Calculations on NbNaS2 (P63/mmc) (biaxial ε∥ = -3%, (10-10) plane) with PBE yield an atomic volume of 17.3 Å³ per atom. Experimentally, unstrained NbNaS2 (P63/mmc) has a volume of 17.81 Å³/atom (diffraction).